Simulation summary

In experiments on Li2S (Fm-3m) at ambient pressure, the volume is 15.62 Å³/atom (diffraction). At the PBEsol level, cubic dilithium sulfide (pressure: 5 GPa) shows an average volume per atom of 13.7 Å3/atom.

According to vdW-DF-cx, GaAlN2 (P3m1) has an average volume per atom of 11.0 Å3/atom.

At the MS2 level, Pd2In3 (P-3m1) shows an average volume per atom of 19.6 Å3/atom.

At the PET-OMat-S+D3(BJ) (machine-learned potential) level, KNa2CuO2 (I4mm) (at 4 GPa) shows an average volume per atom of 14.9 Å3/atom.

At the PBE level, zinc-blende beryllium monosulfide (F-43m) shows an average volume per atom of 14.6 Å3/atom.

At the PBEsol level, Zn2SeTe (P-4m2) (-1.2% biaxial strain in the (001) plane) shows an average volume per atom of 24.8 Å3/atom.

Experiment gives MgS (Fm-3m) a volume of 17.61 Å³/atom (diffraction). According to PET-OMAD-S (machine-learned potential), wurtzite magnesium monosulfide has an average volume per atom of 22.5 Å3/atom.

When AlAs (F-43m) is measured, the volume is 22.67 Å³/atom (diffraction). According to r2SCAN, B3 aluminium arsenide has an average volume per atom of 22.9 Å3/atom.

At the SCAN level, Cs2NaSbCl6 double perovskite (Fm-3m) shows an average volume per atom of 30.8 Å3/atom.

According to PET-OMAD-S (machine-learned potential), strontium lead telluride (SrPbTe2) (P4/mmm) has an average volume per atom of 34.9 Å3/atom.

Experimentally, HfNiSn (F-43m) at ambient pressure has a volume of 18.77 Å³/atom (diffraction). At the r2SCAN level, half-Heusler hafnium nickel stannide (F-43m) (pressure: 8 GPa) shows an average volume per atom of 17.7 Å3/atom.

According to MACE-MPA-0 (machine-learned potential), ordered In0.5Ga0.5N (P3m1) has an average volume per atom of 13.8 Å3/atom.

According to PBEsol, hexagonal Rb3Sb (P63/mmc) has an average volume per atom of 47.6 Å3/atom.

Experiment gives AlF3 (R-3c) at ambient pressure a volume of 10.90 Å³/atom (diffraction). According to LDA, α-aluminium trifluoride (pressure: 5 GPa) has an average volume per atom of 9.3 Å3/atom.

At the PBEsol level, the Ta-Rh-Co-Al compound TaRhCoAl (P4mm) shows an average volume per atom of 13.4 Å3/atom.

According to PW91, lanthanum copper silicide (LaCu2Si2) (I4/mmm) has an average volume per atom of 17.3 Å3/atom.

Experiment gives AuAl2 (Fm-3m) a volume of 18.00 Å³/atom (diffraction). According to PBEsol, purple plague (gold dialuminide) has an average volume per atom of 18.0 Å3/atom.

When GaP (F-43m) is measured, the volume is 20.24 Å³/atom (diffraction). According to GFN1-xTB (tight binding), wurtzite gallium monophosphide has an average volume per atom of 22.5 Å3/atom.

According to PBEsol, cubic gallium(III) antimonide (pressure: 2 GPa) has an average volume per atom of 27.5 Å3/atom.

Measurements on unstrained Be (P63/mmc) find a volume of 8.11 Å³/atom (diffraction). According to MACE-MPA-0 (machine-learned potential), beryllium (Be) (P6_3/mmc) (under biaxial strain of +0.75% in the (10-10) plane) has an average volume per atom of 7.8 Å3/atom.

Experimentally, unstrained TiSi2 (Fddd) has a volume of 14.14 Å³/atom (diffraction). According to MACE-MPA-0 (machine-learned potential), C54 TiSi2 (Fddd) (-0.75% uniaxial strain along [010]) has an average volume per atom of 13.9 Å3/atom.

As measured, MoB (I41/amd) has a volume of 10.23 Å³/atom (diffraction). According to PET-OMAD-S (machine-learned potential), MoB (I41/amd) has an average volume per atom of 10.2 Å3/atom.

As measured, WN (P-6m2) has a volume of 10.23 Å³/atom (diffraction). According to r2SCAN, δ-WN (P-6m2) has an average volume per atom of 10.2 Å3/atom.

In the lab, SnO2 (P42/mnm) shows a volume of 11.92 Å³/atom (diffraction). According to rigid-ion Morse (force field), rutile tin(IV) oxide (P4_2/mnm) (Pnnm starting model) has an average volume per atom of 12.0 Å3/atom.